r2SCAN predicts that a (11-20)-oriented Ca3SeC3 surface (P-6m2) (thickness t = 6.1 Å) has an electron affinity of 2.68 eV.

HSE06+D3(BJ) predicts that HfZr4PtS12 (C2/m) has a computed band gap of 1.73 eV.

r2SCAN gives a substitutional Re impurity at the Ta site (next to 3 N and 3 O) in gamma-TaNO (substitution level 1/12) (remark: doubtful: two programs disagree under PBEsol) a substitution energy of 5.51 eV.

r2SCAN+D3(BJ) predicts that InGaSSe (P3m1) has a volume of 25.4 Å³ per atom.

PBEsol predicts that Ca2Cu3O5 (Cmmm) has a computed band gap of 0.00 eV.

LDA predicts that the (10-10) surface of La3ZnAl3Si2 (P-62m) (12.5 Å film) (remark: doubtful: it includes the strain energy of another functional's geometry) has a surface energy of 1.17 J/m².

PBEsol predicts that a (101)-oriented Ti3Fe2Ga surface (P4/mmm) (thickness t = 8.3 Å) has a work function of 3.89 eV.

r2SCAN+D3(BJ)-ATM predicts that a (11-20)-oriented NaLiCuF6 surface (P312) (thickness t = 7.5 Å) has a largest spin moment on one atom of 1.230 μB.

HSE12s gives Ta4SnC2As (P-6m2) a density of states within about 0.4 eV of the Fermi level of 0.334 states/eV per atom.

PBEsol+DMFT predicts that a neutral Sn-on-Fe antisite in FeCoSn4 (I422) (24-atom supercell) has a largest lasting moment of a d shell in the paramagnet of 1.147 μB and a largest instantaneous moment of a d shell of 2.029 μB.

LDA predicts that the (10-10) surface of Mg3ZrCu4 (R-3m) (6.4 Å film) has a density of states within about 0.2 eV of the Fermi level of 0.554 states/eV per atom.

HSE06 predicts that a substitutional S impurity at the Br site (1-fold site) in Rb2TeBr6 (I4/m) (substitution level 1/24) (remark: doubtful: it includes the strain energy of another functional's geometry) has a substitution energy of 2.16 eV.

HSEsol gives gray As (R-3m) a computed band gap of 0.00 eV. When As (grey amorphous) is measured, the band gap is 1.2 eV (300 K).

PBEsol gives a neutral vanadium-on-Sb antisite (next to 10 Ti) in Ti10VSb5 (C2) (32-atom supercell) a density of states within about 0.4 eV of the Fermi level of 1.040 states/eV per atom.

PBEsol gives YAuO (P4/nmm) an elastic constant C44 of 17.85 GPa, a Poisson's ratio (Hill average) of 0.350, a longitudinal speed of sound in a polycrystal of 3.839 km/s, a transverse speed of sound in a polycrystal of 1.843 km/s and an elastic Debye temperature of 238.5 K.

PBEsol gives a neutral vacant Si site (next to 2 Co, 4 Ni and 3 Pt) in CoPt4Ni3Si4 (Pm) (24-atom supercell, referenced to the pure elements) a formation energy of 3.06 eV.

HSE06 predicts that a substitutional Nb impurity at the Zr site in Zr6C2N (P-31m) (substitution level 1/18) (remark: doubtful: the cells may differ in a second way, such as a distortion that only some of them made, so their differences needn't come from the stated change) has a substitution energy of 0.36 eV.

EV93 predicts that a neutral Mn-on-Ca antisite in Ca2MnWN4 (Pmn21) (32-atom cell) has a net spin moment of the cell of 5.001 μB and a largest spin moment on one atom of 4.259 μB.

r2SCAN predicts that a neutral Al-on-Ga antisite (site 1 of 2) in InGa3Al4As8 (C2) (32-atom supercell, referenced to the pure elements) has a formation energy of -0.38 eV.

SOGGA predicts that a (010)-oriented ZnInGeAs3 surface (Cm) (thickness t = 6.1 Å) has an electron affinity of 4.67 eV.

HSEsol+SOC gives a sheet of Hf2ZrS3Se3 (P31m) (3 layers) a computed band gap of 1.16 eV.

HSE06 gives BaScAuTe3 (P2_1/m) a computed smallest direct gap of 0.854 eV.

PBEsol gives SrIrIn4 (Pmma) a formation energy of -0.39 eV per atom.

PBEsol predicts that BaZnO2 (Cmcm) has a volume of 15.1 Å³ per atom. Experiment gives BaZnO2 (P3121) a volume of 16.84 Å³/atom (diffraction).

r2SCAN gives a substitutional Sn impurity at the Cd site in CdCN2 (R-3m) (substitution level 1/8) a lattice constant a of 3.584 Å, a lattice constant c of 14.61 Å, a mean distance from the doped site to its 6 nearest neighbours of 2.508 Å and a change in volume per atom of 2.521 %.

PBEsol predicts that a neutral vacant Ni site (site 4 of 4) in Ni9In2Sb (P4/mmm) (48-atom supercell, referenced to the pure elements) has a formation energy of 1.03 eV.

HSE06 predicts that Zr3CrSe6 (R-3) has a largest spin moment on one atom of 3.894 μB.

AM05 gives Zr3Ni4Ge2Si2 (Immm) (remark: doubtful: it includes the strain energy of another functional's geometry) a formation energy of -0.92 eV per atom.

r2SCAN predicts that Hf2TaPt9 (P4/mmm) has a density of states within about 0.4 eV of the Fermi level of 0.582 states/eV per atom.

optPBE-vdW gives a substitutional Sb impurity at the vanadium site in MoVTe4 (P-3m1) (substitution level 1/6) (remark: doubtful: the moment doesn't fit the electron count, so bands are partly filled on this k-mesh) a net spin moment of the cell of 5.662 μB and a largest spin moment on one atom of 1.350 μB.

DD-r2SCANH gives a neutral Zn-on-Ga antisite in ZnGaNO (Pmc2_1) (32-atom supercell) (remark: doubtful: the run may have ended in a false, metastable or unconverged electronic or spin state) a computed widest gap near the Fermi level of 2.415 eV, a computed gap between filled and empty levels of 0.000 eV, a net spin moment of the cell of 0.500 μB and a largest spin moment on one atom of 0.109 μB.

PBEsol predicts that a neutral Pt-on-As antisite in CaPtAs (P-6m2) (24-atom supercell) has a density of states within about 0.4 eV of the Fermi level of 0.504 states/eV per atom.